Computed values

[DFT (PBE)] B1 TaC, -1% uniaxial strain along [111]: volume per atom = 11 Å3/atom [observed: unstrained TaC (Fm-3m): volume 11.04 Å³/atom (diffraction)]
[DFT (r2SCAN)] Ag4 In6 K1 in No. 187: calculated Eg = 0.0 eV
[MACE-MPA-0+D3(BJ) (machine-learned potential)] Ag1 Al1 O8 Pt3 in No. 160: lowest ω_opt(Γ) (< 0 if imaginary) = 94.79 cm^-1
[PBE+D3(BJ)] HfPdSe2Te2 in Pm: volume per atom = 24 Å3/atom
[hybrid DFT (HSE06)] ScYSi2O7 in C2, on the lattice of ScInSi2O7: calculated direct gap Eg,dir = 6.874 eV
[DFT (PBEsol)] HfZrTi2Se8 in Pmm2, +2% biaxial strain in the (001) plane: volume per atom = 24 Å3/atom
[DFT (PBE)] ordered Mg₀.₂₅Cd₀.₂₅Zn₀.₅O in No. 8, +2% biaxial strain in the (001) plane: longest Cd–neighbour distance in the first coordination sphere = 2.216 angstrom, strain component in the direction normal to (001) = -2.276 %
[MACE-MPA-0 (machine-learned potential)] Li2PbSiO4 in P3121: lowest ω_opt(Γ) (< 0 if imaginary) = -38.29 cm^-1
[r2SCAN+D3(BJ)] ordered InTe₀.₅Se₀.₅ in No. 156: elastic constant C13 = 10.90 GPa, elastic constant C33 = 29.02 GPa, elastic constant C44 = 8.96 GPa, VRH Poisson's ratio = 0.259
[PBE+D3(BJ)] ordered W₀.₅Mo₀.₅Se₂ in No. 187 (remark: without LO-TO splitting): highest phonon wavenumber at q = 0 (without LO–TO splitting) = 350 cm^-1
[DFT (LDA)] GaAlPN in Pmm2: bulk modulus = 123 GPa
[DFT (PBE)] Hf3 S4 Se2, nanosheet, +0.75% biaxial strain in its plane: ionization potential (IP) = 6.0 eV
[DFT (PBEsol)] cubic SrZrO₃ in No. 221 (remark: without LO-TO splitting): highest phonon wavenumber at q = 0 (without LO–TO splitting) = 570 cm^-1
[DFT (PBEsol)] C1 Hf1 Si1 Ti1 in No. 31, +2.4% biaxial strain in the (001) plane: electronic DOS in a window of about ±0.2 eV centered on the Fermi energy = 0.389 states/eV per atom, energy relative to the unstrained structure = 17.95 meV atom⁻¹, mean in-plane stress σ∥ (positive = tensile) = 8.471 GPa
[DFT (PBE)] Co2 Ni1 Ru3 in No. 164: volume per atom = 12 Å3/atom
[MACE-MPA-0 (machine-learned potential)] C1 Ga1 Ge1 Ta1 in No. 156 (remark: without LO-TO splitting): highest phonon wavenumber at q = 0 (without LO–TO splitting) = 469 cm^-1